Crystal & Method & Lattice constant a [Å] & Lattice constant c [Å] & lab value \\
\hline
mitrofanovite Pt₃Te₄ & r²SCAN & 4.007 & 36.92 & a = 3.99, c = 35.4 Å (trigonal layered mitrofanovite, single crystal, hexagonal setting, synchrotron X-ray diffraction) \\